[r2SCAN+rVV10] LaTiSbS6 (space group P-1, no. 2): volume per atom = 23.7 Å³ per atom
[r2SCAN+rVV10] La2Yb2Te5 (space group Pnma, no. 62): volume per atom = 32.8 Å³ per atom
[r2SCAN] InIrO (space group P-3, no. 147), non-spin-polarized: volume per atom = 14.4 Å³ per atom
[r2SCAN] Ti2CrSn4 (space group Cmce): volume per atom = 21.1 Å³ per atom
[r2SCAN] ScPd2Al (space group P63/mmc): volume per atom = 17.0 Å³ per atom
[r2SCAN+U+rVV10] Bi2NiHfO6 (space group P21/c, no. 14): volume per atom = 12.7 Å³ per atom
[r2SCAN] TaNi3Si (space group Imm2, no. 44), non-spin-polarized: volume per atom = 12.1 Å³ per atom
[r2SCAN] CoZn2Si (space group P21, no. 4): volume per atom = 12.7 Å³ per atom
[r2SCAN+rVV10] Sc2Te3 (space group C2/m), no spin: volume per atom = 29.9 Å³ per atom [experimental value: Sc2Te3 (Fddd): volume = 29.41 Å³/atom (298 K, diffraction)]
[r2SCAN+rVV10] Cs2Ga6Ge3Te14 (space group P-3m1, no. 164): volume per atom = 33.9 Å³ per atom [experimental value: volume = 33.63 Å³/atom (293 K, diffraction)]
[r2SCAN+rVV10] Al2MoTe4 (space group P-1, no. 2): volume per atom = 29.6 Å³ per atom
[r2SCAN+rVV10] BiCuNi2O4 (space group Cmce, no. 64), non-spin-polarized: volume per atom = 11.8 Å³ per atom
[r2SCAN] YCuGa4 (space group Cmcm, no. 63): volume per atom = 17.4 Å³ per atom
[r2SCAN] HfMoO5 (space group Pnma, no. 62): volume per atom = 19.0 Å³ per atom
[r2SCAN] wurtzite aluminium arsenide: volume per atom = 22.9 Å³ per atom [experimental value: AlAs (F-43m): volume = 22.67 Å³/atom (diffraction)]
[r2SCAN+U] Co2VO5 (space group C2/m, no. 12): volume per atom = 13.0 Å³ per atom
[r2SCAN] K3TmSb2 (space group Ia-3, no. 206): volume per atom = 39.1 Å³ per atom
[r2SCAN] Ti3C2 (space group C2/m, no. 12): volume per atom = 12.1 Å³ per atom
[r2SCAN] PtAu2O5 (space group Cmmm, no. 65): volume per atom = 13.9 Å³ per atom
[r2SCAN] Ru2Cu4Si (space group Cm, no. 8): volume per atom = 12.2 Å³ per atom
[r2SCAN+rVV10] Sc2SnO5 (space group P63/mmc): volume per atom = 14.0 Å³ per atom
[r2SCAN] Be2GaAl5Si2N10 (space group P21, no. 4): volume per atom = 9.7 Å³ per atom
[r2SCAN+rVV10] YMoSbO7 (space group C2/c, no. 15): volume per atom = 12.8 Å³ per atom
[r2SCAN+rVV10] Ni2HfZrS6 (space group P312, no. 149): volume per atom = 18.6 Å³ per atom